Simulation summary

Q: What does GGA-PBEsol give for BaSrSn₂Br₁₂ (R3̄m, rhombohedral)?
A: The density is 3.641 g/cm3, the nearest-neighbor distance averaged over all atoms is 2.695 Å, the cell parameter a is 12.04 Å, the unit-cell parameter c is 15.49 Å and the avg. 1NN shell distance (Br site) is 2.631 Å.

Q: What does HSE give for CoPtPdCu (F-43m)?
A: The net spin moment is 0.65 μB/atom.

Q: What does r²SCAN give for Y₃PbC (Pm3̄m, cubic) (ε_biax = +0.8% in the (110) plane)?
A: The D(E) averaged from about 0.2 eV below to about 0.2 eV above EF is 0.463 states/eV per atom, the ΔE vs. the undeformed cell is 1.661 meV per atom and the average in-plane stress (σxx + σyy)/2 (tensile > 0) is 1.455 GPa.

Q: What does GGA-PBEsol give for SrPtSb (P6₃/mmc, hexagonal)?
A: The D(E) averaged from about 0.2 eV below to about 0.2 eV above EF is 0.820 states/eV per atom.

Q: What does DFT-LDA give for TiWMn (I4mm)?
A: The computed bandgap energy is 0.00 eV.

Q: What does PET-OMAD-S (machine-learned potential) give for CdAl₂B₆ (P6/mmm, hexagonal) (remark: without LO-TO splitting)?
A: The highest Γ-point phonon frequency is 941 cm-1.

Q: What does vdW-DF3-opt1 give for ZrNi₄Zn₂Ge (P4/mmm, tetragonal)?
A: The D(E) averaged from about 0.2 eV below to about 0.2 eV above EF is 0.585 states/eV per atom.

Q: What does GFN1-xTB (tight binding) give for Ag₇Cu (P4/mmm, tetragonal)?
A: The lowest optical phonon frequency at Γ (imaginary shown as negative) is 37.89 cm-1.

Task: estimate the B1WC result for In₄AlP₂Sb₃ (Imm2, orthorhombic) (same cell size and shape as In₄AlAs₂Sb₃).
Answer: computed Eg (direct) 0.406 eV

Q: What does rev-vdW-DF2 give for TaZrSTe₃ (P3m1, trigonal)?
A: The volume per atom is 27.0 Å^3/atom.

Q: What does GGA-PBEsol give for Ca3Ga3Si2SbO14 (P321) (-1.5% biaxial strain in the (0001) plane) (remark: doubtful)?
A: The hole eff. mass (directional harmonic avg.) is 5.561 m_0.

Q: What does GGA-PBEsol give for Cd₃HgS₄ (Pm3̄m, cubic)?
A: The D(E) averaged from about 0.2 eV below to about 0.2 eV above EF is 0.151 states/eV per atom.

Q: What does r²SCAN give for Sr₃TiPbO₇ (I4mm, tetragonal)?
A: The formation energy from the elements is -2.68 eV/atom.

Task: estimate the HLE17 result for Hf₅SSe₉ (P3m1, trigonal).
Answer: computed Eg (direct) 1.402 eV

Task: estimate the GGA-PBEsol result for CrPd3 (I4/mmm) (at 7.5 GPa).
Answer: net spin moment 0.62 μB/atom

Task: estimate the WC result for rutile hafnium dioxide.
Answer: volume per atom 12.5 Å^3/atom
In the lab, HfO2 (P21/c) shows a volume of 11.53 Å³/atom (diffraction).

Task: estimate the rMS-RPBEl result for Ca₂VO₄ (Pbam, orthorhombic) (FM spin arrangement).
Answer: hole eff. mass (directional harmonic avg.) 2.764 m_0 and max. atomic spin moment ms 1.010 μB

Task: estimate the HSE result for ReAu₃Cu (C2/c, monoclinic) (ε_biax = -3% in the (100) plane) (remark: doubtful: the cells may differ in a second way, such as a distortion that only some of them made, so their differences needn't come from the stated change).
Answer: D(E) averaged from about 0.2 eV below to about 0.2 eV above EF 0.265 states/eV per atom, spin polarization P close to the Fermi level 24.60 %, max. atomic spin moment ms 2.276 μB, ΔE vs. the undeformed cell 14.66 meV per atom and average in-plane stress (σxx + σyy)/2 (tensile > 0) -6.099 GPa

Q: What does TM give for KCdBiBr₆ (P312, trigonal)?
A: The volume per atom is 35.1 Å^3/atom.

Q: What does GGA-PBEsol give for Ga₂Al₄As₅P (P3m1, trigonal)?
A: The formation energy from the elements is -0.40 eV/atom.

Q: What does GGA-PBEsol give for Hf2Ga2C (R-3m)?
A: The volume per atom is 17.0 Å^3/atom.

Q: What does PET-OMAD-S (machine-learned potential) give for SiGe (I4̄, tetragonal)?
A: The C44 is 56.68 GPa, the Voigt-Reuss-Hill Poisson ratio ν_VRH is 0.251, the hardness (Vickers, empirical estimate) is 6.859 GPa, the longitudinal sound velocity vl (polycrystalline) is 5.893 km s⁻¹, the isotropic aggregate VS is 3.396 km s⁻¹ and the Debye temperature from elastic constants is 405.4 K.

Q: What does r²SCAN give for Pt₄Zn₃Al (I4/mmm, tetragonal)?
A: The cell parameter a is 4.026 Å, the unit-cell parameter c is 13.99 Å, the density is 14.69 g/cm3 and the nearest-neighbor distance averaged over all atoms is 2.650 Å.

Task: estimate the PET-MAD-S 1.6+D3(BJ) (machine-learned potential) result for MgCd₃Zn₆S₁₀ (Pm, monoclinic).
Answer: bulk modulus 69 GPa